Calculated properties

tetragonal ordered Mg$_{0.5}$Hg$_{0.5}$S (space group P$\bar{4}$m2), biaxial ε$_{∥}$ = -2.4%, (001) plane
functional: PET-MAD-S 1.6 (machine-learned potential)
volume: 24 Å³ per atom

trigonal BInP$_{2}$ (space group P3m1)
functional: DFT-PBEsol
volume: 18 Å³ per atom

orthorhombic O$_{5}$TaV (space group Pmm2)
functional: PET-MAD-S 1.6 (machine-learned potential)
volume: 13 Å³ per atom
expt.: O5TaV (Pnma): volume 16.19 Å³/atom (diffraction)

CuNi (space group P-6m2)
functional: MACE-MPA-0 (machine-learned potential)
volume: 11 Å³ per atom

rhombohedral S$_{4}$Se$_{3}$Zn$_{7}$ (space group R3m), R3m-type order, 29% pairs of dissimilar atoms
functional: PET-MAD-S 1.6 (machine-learned potential)
volume: 21 Å³ per atom

WSSe (space group P-6m2), P-6m2 order with 35% unlike pairs
functional: PET-OMAD-S+D3(BJ) (machine-learned potential)
volume: 18 Å³ per atom

cubic titanium orthosilicate (TiSiO$_{4}$) (space group F$\bar{4}$3m), input structure in space group I$\bar{4}$
functional: rigid-ion Morse (force field)
volume: 20 Å³ per atom

NdMn2Si2 (space group I4/mmm)
functional: PET-OMat-S (machine-learned potential)
volume: 16 Å³ per atom
expt.: volume 16.73 Å³/atom (diffraction)